| Formula | Space group | System | Functional | Remark | Computed E_g [eV] | experiment |
|---|---|---|---|---|---|---|
| bismuth oxyselenide | I4/mmm | under biaxial strain of +1% in the (100) plane | HSE06 | - | 1.04 | - |
| lead hafnium oxide | R3m | under biaxial strain of -1.5% in the (0001) plane | HSE06 | - | 4.15 | unstrained PbHfO3 (perovskite, Pbam): band gap = 3.4 eV (optical measurement) |
| Bi1 In2 N1 | P4/nmm | - | PBEsol | - | 0.00 | - |
| L10 NiFe | P4/mmm | - | TPSS | - | 0.00 | - |
| Cs4ZnP2 | R-3m | +0.8% biaxial strain in the (0001) plane | HISS+SOC | - | 1.67 | - |
| NaBeSb | P63/mmc | - | HSE06 | - | 1.46 | - |
| La1 O6 Pb1 Sb1 | P312 | P = 15 GPa | r2SCAN | - | 3.09 | - |
| As2 Ba1 O8 Zr1 | P-3 | - | r2SCAN | - | 4.83 | - |
| Ruddlesden-Popper Ba2ZrO4 | I4/mmm | under biaxial strain of -3% in the (001) plane | RS-DDH+SOC | - | 5.48 | - |
| silver thioaluminate | R-3m | uniaxially strained by -1.2% along [1-100] | r2SCAN | - | 2.07 | AgAlS2 (I-42d): band gap = 3.19 eV (the energy of the direct band-edge exciton, at 300 K, by thermoreflectance spectroscopy, on a single crystal) |
| Al1 Ga1 Ir2 | Fm-3m | fixed Ir2ZnGa cell | HSE06 | - | 0.00 | - |
| Au2Al | P63/mmc | - | HSE06 | doubtful: it relaxed to a cell whose proportions differ from the given one's by over 8% | 0.00 | Au2Al (phase not stated): band gap = 0 eV (metallic, no gap) |
| Al2 Cd1 Te4 | P-42m | - | PBEsol | - | 1.43 | - |
| B3 beryllium selenide | - | under biaxial strain of -0.5% in the (001) plane | MGGAC | - | 3.69 | unstrained BeSe (F-43m): band gap = 4.2 eV |
| Ge1 Sn1 | Imm2 | strained +2.25% in shear between [010] and [100] | PBEsol | - | 0.00 | - |
| Al3 Pd2 Y1 | P6/mmm | fixed YCu2Al3 cell | HSE06 | - | 0.00 | - |